DFT results

## NdTb3Zn2 (space group P21/m)
r²SCAN results
volume: 26 Å³/atom

## CdSnGeAsP (space group P1, #1)
r²SCAN results
volume: 24 Å³/atom

## SrSiF6 (space group R-3m)
r2SCAN+rVV10 results
volume: 11 Å³/atom

## CsLuCdTe3 (space group Cmcm, #63)
HSE results
volume: 38 Å³/atom
measured: volume = 36.40 Å³/atom (293 K, diffraction)

## MgCoGa2 (space group P21/c)
r²SCAN results
volume: 15 Å³/atom

## CaZn2Ge2 (space group I4/mmm, #139)
r²SCAN results
volume: 19 Å³/atom
measured: volume = 19.23 Å³/atom (diffraction)

## spherocobaltite (cobaltous carbonate)
r²SCAN results
volume: 9 Å³/atom
measured: volume = 9.37 Å³/atom (diffraction)

## LiSi2N3 (space group Cmc2_1, #36)
r²SCAN results
volume: 10 Å³/atom

## InS (space group Pnnm)
r²SCAN results
volume: 25 Å³/atom
measured: volume = 23.29 Å³/atom (diffraction)

## FeRh7 (space group Fm-3m, #225)
r²SCAN results
volume: 14 Å³/atom

## V7O13 (space group P1)
r2SCAN+U results
volume: 10 Å³/atom
measured: V7O13 (P-1): volume = 9.93 Å³/atom (diffraction)

## Zr2ON2 (space group C2/m)
r²SCAN results
volume: 12 Å³/atom